Simulation summary

Calculations on a 2D form of SiGe5P6 with GGA-PBE yield a formation energy from the elements of -0.04 eV atom⁻¹. Calculations on the (110) surface of NaC (space group I4_1/acd, #142) (thickness t = 9.5 Å) with GGA-PBEsol yield a surface energy per unit area of 0.45 J/m^2. Calculations on the (001) surface of AgCu2Sn (space group Cmcm, #63) (thickness t = 4.4 Å) with GGA-PBEsol yield a surface energy per unit area of 0.99 J/m^2. With EAM (force field), we obtain for CoNiCu (space group P3m1, #156) a compression modulus of 155 GPa. Calculations on a sheet of HfSe2 with optB86b-vdW yield an EA of 5.62 eV. Calculations on the (110) surface of Ir4ZnAlB4 (space group C2/m, #12) (thickness t = 11.3 Å) with r²SCAN yield a vacuum work function of 4.86 eV. With GGA-PBEsol, we obtain for Ag4Sb4Se7S (space group R3m) a calculated E_gap of 0.00 eV. Calculations on YGaO3 (space group R-3c) with revPBE yield a reciprocal of the direction-averaged inverse hole effective mass of 1.308 m0. With rev-vdW-DF2, we obtain for WMoTe4 (space group Cm, #8) a reciprocal of the direction-averaged inverse hole effective mass of 1.300 m0. With PBE0@PBE, we obtain for the (11-20) surface of wurtzite CdTe (space group P6_3mc, #186) (thickness t = 11.7 Å) a calculated E_gap of 2.72 eV. Experimentally, CdTe (P63mc) has a band gap of 1.47 eV (film, UV-Vis absorption). With r²SCAN, we obtain for the (11-20) surface of ZnGeN2 (space group R3m, #160) (thickness t = 6.4 Å) an ionization energy of 5.71 eV. Calculations on a neutral Mg vacancy (next to 2 As and 10 Mg) in Mg6SnAs (space group Amm2) (32-atom cell) with GGA-PBEsol yield a mean radial shift ⟨Δr⟩ of the defect's first neighbours (negative if inward) of -0.193 angstrom and a displacement d_max of the most displaced host atom of 1.286 angstrom. With PBE+D3(BJ), we obtain for the (010) surface of Al3As2Sb (space group Imm2, #44) (thickness t = 18.8 Å) an EA of 4.30 eV. With PET-OMat-S+D3(BJ) (machine-learned potential), we obtain for BiSbTe3 (space group P2_1/m, #11) an atomic volume of 32.9 Å3/atom. Calculations on TiO2 (space group Pnma) with GGA-PBE yield an atomic volume of 17.0 Å3/atom. Experiment gives TiO2 (P42/mnm) a volume of 10.38 Å³/atom (diffraction). Calculations on the (0001) surface of MoRu3 (space group P6_3/mmc, #194) (thickness t = 8.6 Å) with GGA-PBE (remark: doubtful: it includes the strain energy of another functional's geometry) yield a surface energy per unit area of 2.40 J/m^2. With PET-OMat-S (machine-learned potential), we obtain for YIrCoSi2 (space group I-4m2, #119) a Hill shear modulus of 94.95 GPa, an E_VRH of 237.3 GPa, a C11 of 272.6 GPa, a C12 of 108.3 GPa, a C13 of 99.00 GPa and a C33 of 265.8 GPa. Calculations on the (110) surface of rock-salt TiC (space group Fm-3m) (9.2 Å film) with vdW-DF2 (remark: doubtful: it includes the strain energy of another functional's geometry) yield a surface energy per unit area of 3.32 J/m^2. Measurements on TiC (Fm-3m) find a mean surface energy of 1.19 J/m² (face). Calculations on the (110) surface of LuReNiAl (space group F-43m) (4.4 Å film) with GGA-PBE yield a calculated E_gap of 0.00 eV. With PBE+rVV10L, we obtain for the (001) surface of rock-salt TlBr (space group Fm-3m, #225) (thickness t = 10.2 Å) (remark: doubtful: it includes the strain energy of another functional's geometry) a surface energy per unit area of 0.15 J/m^2. Calculations on a gallium atom occupying a germanium lattice site in GeSi2C2Sn (space group I-4m2, #119) (substituted fraction x = 1/5) with r²SCAN yield a ΔE_sub of 0.45 eV. With GGA-PBEsol, we obtain for the (110) surface of Hf2RuNi (space group P4/mmm, #123) (thickness t = 4.5 Å) a nearest-neighbor distance averaged over all atoms of 2.538 angstrom, an extent of the slab's atomic coordinates along the surface normal of 2.253 angstrom and a minimum interatomic distance of 2.517 angstrom. Calculations on P substituting for Ge in Si7Ge (space group Cm) (1 in 4) with PET-OMat-S (machine-learned potential) yield a ΔE_sub of 0.04 eV. With r²SCAN, we obtain for a neutral native germanium interstitial in Pd2Ni2GeSi3 (space group Pm, #6) (32-site supercell) a density of states within about 0.4 eV of the Fermi energy of 0.311 states/eV per atom. With MACE-MPA-0+D3(BJ) (machine-learned potential), we obtain for a vanadium atom occupying a silicon lattice site (site 2 of 3) in moissanite-6H (SiC) (substituted fraction x = 1/24) a ΔE_sub of 2.25 eV. With GGA-PBEsol, we obtain for Al substituting for Ge (site 5 of 5) in Ge5Si7 (space group P3m1) (5% Al) (remark: doubtful: the moment doesn't fit the electron count, so bands are partly filled on this k-mesh) a total spin magnetic moment of the cell of 0.555 μ_B and a largest local magnetic moment (spin contribution) of 0.027 μ_B. With PW91, we obtain for Y2Re4SiGeC2 (space group Amm2, #38) (remark: doubtful: the cell and its end members may not have kept one structure) a ΔE_mix vs. Cmcm YRe2SiC and Cmcm YRe2GeC of -1.238 meV atom⁻¹. Calculations on the (0001) surface of β-Ge3N4 (thickness t = 6.2 Å) with WC yield an ionization energy of 6.05 eV. Calculations on a sheet of BN (space group Fmm2) (2 layers) with r2SCAN+rVV10 yield an EA of 1.32 eV. In the lab, BN (cubic, F-43m) shows an electron affinity of -0.3 eV. Calculations on the (110) surface of TiNiCuZn (space group P4mm, #99) (thickness t = 6.5 Å) with GGA-PBEsol yield a vacuum work function of 4.39 eV. With GGA-PBE, we obtain for the (100) surface of marcasite-type RuTe2 (space group Pnnm, #58) (thickness t = 5.3 Å) a nearest-neighbor distance averaged over all atoms of 2.549 angstrom, an extent of the slab's atomic coordinates along the surface normal of 4.951 angstrom and a minimum interatomic distance of 2.547 angstrom. Calculations on the (11-20) surface of PtTe (space group R-3m) (7.9 Å film) with AM05 yield a calculated E_gap of 0.00 eV. As measured, bulk PtTe (R-3m) has a band gap of 0 eV (a metal, no gap).